Computed values

crystal, space group, system, theory, remark, result, experiment
wurtzite CdS, "P6_3mc, No. 186", -, GLLB-SC, -, calculated band gap 2.39 eV, band gap 2.42 eV (bulk)
Ga2AlN2P, "Imm2, No. 44", -, r²SCAN, -, volume 13.7 Å³/atom, -
PtCu2, "Fm-3m, No. 225", -, r²SCAN, without LO-TO splitting, highest zone-center phonon 198 cm-1, -
InNbO4, "C2/m, No. 12", -, r²SCAN, -, calculated smallest direct gap 4.306 eV, -
Na2LiTlI4, "Cmmm, No. 65", -, RS-DDH, -, calculated band gap 4.24 eV, -
Mg2In, "Immm, No. 71", -, r²SCAN, -, bulk modulus 45 GPa, -
Y2TeSeF2, "C2/m, No. 12", +1% biaxial strain in the (010) plane, r²SCAN, -, lattice constant a 19.14 Å; lattice constant b 4.071 Å; lattice constant c 7.178 Å; density 5.061 g/cm³; mean distance to the nearest neighbour 2.638 Å; shortest distance from Y to its first shell of neighbours 2.353 Å, -
Ga2Te5, C2/m, -, r²SCAN+rVV10, -, hole mass (harmonic mean over directions) 0.286 m_e, -
CaGeTe2, "R-3m, No. 166", -, GGA-PBEsol, without LO-TO splitting, highest zone-center phonon 195 cm-1, -
PbCdSe2, "P-4m2, No. 115", -, GGA-PBEsol, -, lowest optical phonon at the zone centre (negative if imaginary) -27.67 cm⁻¹, -
LaScSbTe, "R3m, No. 160", -, GGA-PBEsol, -, "resistivity times mean free path, ρλ (mean over directions) 19.83 10⁻¹⁶ Ω m²; resistivity times mean free path, ρλ (in the basal plane) 21.35 10⁻¹⁶ Ω m²; resistivity times mean free path, ρλ (along c) 17.36 10⁻¹⁶ Ω m²; Poisson's ratio (Hill average) 0.280; longitudinal speed of sound in a polycrystal 4.147 km/s; transverse speed of sound in a polycrystal 2.292 km/s", -
Mg2Hg3Se3Te2, R3m, +1.5% biaxial strain in the (0001) plane, GGA-PBEsol, -, lowest optical phonon at the zone centre (negative if imaginary) 16.91 cm⁻¹, -
YScIrNi, "F-43m, No. 216", -, r²SCAN, -, lattice constant a 6.592 Å; density 8.922 g/cm³; mean distance to the nearest neighbour 2.854 Å, -
GaAl2N3, "Imm2, No. 44", -, GGA-PBEsol, -, formation energy -1.21 eV/atom, -
CsNa2SbSeS3, "Cm, No. 8", -, r²SCAN, -, lattice constant a 8.975 Å; lattice constant b 10.35 Å; lattice constant c 6.916 Å; density 3.194 g/cm³; mean distance to the nearest neighbour 2.630 Å; β of the conventional cell 129.6 °, -
Rb2NaRhF6, "Fm-3m, No. 225", -, GGA-PBEsol, -, shear modulus (Hill average) 24.90 GPa; Young's modulus (Hill average) 63.26 GPa; elastic constant C11 90.49 GPa; elastic constant C12 23.63 GPa; elastic constant C44 20.41 GPa, -
Ag2AuCu, P4/mmm, -, GGA-PBEsol, -, density of states within about 0.2 eV of the Fermi level 0.263 states/eV per atom; mean Fermi velocity 10.15 10⁵ m/s; shear modulus (Hill average) 37.44 GPa; Young's modulus (Hill average) 103.3 GPa; elastic constant C11 207.1 GPa; elastic constant C12 98.38 GPa, -
Mg3Ir2PtIn3, "P-62m, No. 189", -, HSE, -, density of states within about 0.2 eV of the Fermi level 0.349 states/eV per atom, -
Pt, -, "+3% uniaxial strain along [001], other dimensions held", HISS, -, calculated band gap 0.00 eV, "unstrained Pt (Fm-3m): band gap 0 eV (a metal, no gap)"
InGaTe2, "I4/mcm, No. 140", -1.5% uniaxial strain along [100], GGA-PBEsol, -, lattice constant c 6.697 Å; density 6.455 g/cm³; mean distance to the nearest neighbour 2.829 Å; shortest distance from Ga to its first shell of neighbours 2.655 Å; longest distance from Ga to its first shell of neighbours 2.655 Å; mean transverse strain 0.362 %, -
Zr2FeIn, P4/mmm, -, mBEEF, doubtful: it relaxed to a cell whose proportions differ from the given one's by over 8%, formation energy -0.34 eV/atom, -
BaPtAl3, "I4mm, No. 107", -, MACE-MPA-0 (machine-learned potential), -, volume 22.3 Å³/atom, -
Nb6Cr, "C2/m, No. 12", -, GGA-PBEsol, without LO-TO splitting, highest zone-center phonon 235 cm-1, -
Li2HgI4, "I-42m, No. 121", at 0.5 GPa, HISS, -, calculated smallest direct gap 3.408 eV, -